[HSE06] Pb2Sn2HgTe5 [P1]: density of states within about 0.2 eV of the Fermi level = 0.161 states/eV per atom
[rev-vdW-DF2] PtSnS3Se [#6]: onset of strong absorption (10 per μm) = 1.376 eV, reflectance at 589 nm = 46.62 %, refractive index at 589 nm = 4.544, extinction coefficient at 589 nm = 1.820, refractive index at 193 nm = 1.748, extinction coefficient at 193 nm = 1.969
[MS1] Ta5Pd2 intermetallic [#139], [100] axis strained by +3.6%, remaining dimensions unchanged: density of states within about 0.2 eV of the Fermi level = 0.888 states/eV per atom
[r²SCAN] In2Si2O7 [#11], same cell size and shape as Y2Si2O7: mean distance to the nearest neighbour = 1.719 Å, mean distance from the In site to its 7 nearest neighbours = 2.363 Å
[WC] sodium nickel oxide (Na3NiO2) [#136], FM state (remark: doubtful: the average over energy may be far from the value at the Fermi level itself, and can even change the other way): density of states within about 0.4 eV of the Fermi level = 0.463 states/eV per atom
[PBEsol] potassium aluminum telluride (KAlTe2) [#84], biaxial ε∥ = +3%, (001) plane: mean electron effective mass = 0.74 electron masses
[TASK] ordered Ga0.8Al0.2P [#119], pressurized to 3 GPa: onset of strong absorption (10 per μm) = 3.848 eV, reflectance at 589 nm = 24.34 %, refractive index at 589 nm = 2.948, extinction coefficient at 589 nm = 0.000, extinction coefficient at 193 nm = 2.958
[MACE-MPA-0 (machine-learned potential)] Au3In [Pmmn], +0.75% biaxial strain in the (001) plane: volume = 19.1 Å³ per atom [experiment: unstrained Au3In (Pmmn): volume 17.98 Å³/atom (diffraction)]
[WC] beta-brass (ZnCu), biaxial ε∥ = -1.5%, (111) plane: theoretical band gap = 0.00 eV [experiment: unstrained ZnCu (Pm-3m): band gap 0 eV (metallic, no gap)]
[PET-OMat-S (machine-learned potential)] IrNi5 [Cmmm]: volume = 11.5 Å³ per atom
[r²SCAN] palladium nickel germanide (PdNiGe2) [#99], same cell size and shape as PdNiSi2: mean distance to the nearest neighbour = 2.375 Å, mean distance from the Ge site to its 10 nearest neighbours = 2.579 Å
[HSEsol] C2H7NS [Cc]: theoretical band gap = 4.77 eV
[rev-vdW-DF2] V2MoS8 [Cmm2]: volume = 25.7 Å³ per atom
[LDA] KRuAlH6 [P312] (remark: doubtful): hole mass (harmonic mean over directions) = 3.384 m_e
[r²SCAN] La3Ru2Sn3 intermetallic [#12]: bulk modulus = 69 GPa
[PET-OMat-S (machine-learned potential)] WSn2O6 [P42/mnm]: volume = 12.5 Å³ per atom
[GW (G0W0@r2SCAN)] mercury gallium chloride (HgGaCl4) [#2], -2.4% [100] uniaxial strain: theoretical band gap = 5.14 eV
[r²SCAN] niobium telluride (Nb5Te4) [#87], +3% [001] uniaxial strain (remark: doubtful): energy relative to the unstrained cell = 2.698 meV/atom
[MACE-MPA-0 (machine-learned potential)] CdMnMg2SeTe3 [#6] (remark: not the ground state): volume = 33.0 Å³ per atom
[PET-OMat-S (machine-learned potential)] InPd4BiSb2 [Cc]: volume = 21.5 Å³ per atom
[LDA] chromium aluminum fluoride (CrAlF6) [#225], same cell size and shape as MoAlF6: largest spin moment on one atom = 2.750 μB
[GW (G0W0@r2SCAN)] strontium copper zirconium selenide (Sr2Cu2ZrSe5) [#12], [010] axis strained by +3%, remaining dimensions unchanged: theoretical band gap = 0.69 eV
[PET-OMat-S (machine-learned potential)] molybdenum tungsten oxide (MoWO5) [#38] (remark: without LO-TO splitting): highest zone-center phonon frequency = 843 cm⁻¹
[MACE-MPA-0 (machine-learned potential)] MnNiPt6 [I4/mmm]: bulk modulus = 243 GPa